Q: What does r2SCAN give for ScRh5P (P4/mmm)?
A: The formation energy per atom is -0.68 eV atom⁻¹.

Q: What does r2SCAN+rVV10 give for Cu3TiTe4 (#215)?
A: The formation energy per atom is -0.37 eV atom⁻¹.

Task: estimate the r2SCAN+rVV10 result for AuGeAs (#198).
Answer: formation energy per atom -0.01 eV atom⁻¹

Task: estimate the r2SCAN result for RbSO2F (rubidium fluorosulfite) (#11).
Answer: formation energy per atom -1.92 eV atom⁻¹

Task: estimate the r2SCAN+D4 result for CdB7N7 (P-6).
Answer: formation energy per atom -1.21 eV atom⁻¹

Task: estimate the r2SCAN result for Ru2MoGa (#225).
Answer: formation energy per atom -0.17 eV atom⁻¹

Task: estimate the r2SCAN+rVV10 result for AsTeI (#12).
Answer: formation energy per atom -0.12 eV atom⁻¹

Task: estimate the r2SCAN result for Mg(BH4)2 (magnesium borohydride) (#119).
Answer: formation energy per atom -0.25 eV atom⁻¹

Measurements on Li2Se (Fm-3m) find a formation enthalpy of -420 kJ/mol (298 K, thermochemical tables).
Task: estimate the r2SCAN+rVV10 result for Li2Se (lithium selenide) (#136).
Answer: formation energy per atom -1.30 eV atom⁻¹

Task: estimate the r2SCAN result for MgHg3 (Pm-3m).
Answer: formation energy per atom -0.06 eV atom⁻¹

Task: estimate the r2SCAN result for half-Heusler ZrPtSn.
Answer: formation energy per atom -0.34 eV atom⁻¹

Q: What does r2SCAN+rVV10 give for NaCa2As3 (Cmcm)?
A: The formation energy per atom is -0.91 eV atom⁻¹.

Task: estimate the r2SCAN result for Ca2ZrTiO6 (#146).
Answer: formation energy per atom -3.48 eV atom⁻¹

Task: estimate the r2SCAN result for Rh2CoAl (#225).
Answer: formation energy per atom -0.54 eV atom⁻¹

Q: What does r2SCAN give for PdGa2Al3 (#108)?
A: The formation energy per atom is -0.29 eV atom⁻¹.

Task: estimate the HSE06 result for BaYCuTe3 (#63).
Answer: formation energy per atom -1.50 eV atom⁻¹

Task: estimate the r2SCAN result for La2ThO4Te (P4/nmm).
Answer: formation energy per atom -3.62 eV atom⁻¹

Q: What does r2SCAN+rVV10 give for CsTaB6O12 (#148)?
A: The formation energy per atom is -2.70 eV atom⁻¹.

Task: estimate the r2SCAN result for Sr2TiNbO5S (#99).
Answer: formation energy per atom -3.01 eV atom⁻¹

Task: estimate the r2SCAN result for Ca4MgRh3H12 (#229).
Answer: formation energy per atom -0.56 eV atom⁻¹

Task: estimate the r2SCAN result for RbSrAu4 (#191).
Answer: formation energy per atom -0.54 eV atom⁻¹

Task: estimate the r2SCAN result for Li2Pd3Cu (#164).
Answer: formation energy per atom -0.29 eV atom⁻¹

Task: estimate the r2SCAN+rVV10 result for AuSbO3 (C2/m).
Answer: formation energy per atom -1.00 eV atom⁻¹

Task: estimate the r2SCAN+rVV10 result for TaI3F6 (P1).
Answer: formation energy per atom -2.27 eV atom⁻¹

Q: What does HSE06 give for Ba2HfSnO6 (#225)?
A: The formation energy per atom is -2.87 eV atom⁻¹.

Task: estimate the HSE06+D3 result for SbPoI (#160).
Answer: formation energy per atom -0.19 eV atom⁻¹

Q: What does r2SCAN+rVV10 give for RbTlIn3Br5 (#1)?
A: The formation energy per atom is -1.01 eV atom⁻¹.

Task: estimate the r2SCAN+rVV10 result for MgBeGeSe4 (I-4).
Answer: formation energy per atom -0.78 eV atom⁻¹

Task: estimate the PBEsol result for BaTi2Se4 (#10).
Answer: formation energy per atom -1.38 eV atom⁻¹

Task: estimate the r2SCAN result for LiMg2Si (#225).
Answer: formation energy per atom -0.03 eV atom⁻¹

Task: estimate the r2SCAN+rVV10 result for ThReAl (#74).
Answer: formation energy per atom -0.29 eV atom⁻¹

Task: estimate the r2SCAN+rVV10 result for YGaI (#164).
Answer: formation energy per atom -1.23 eV atom⁻¹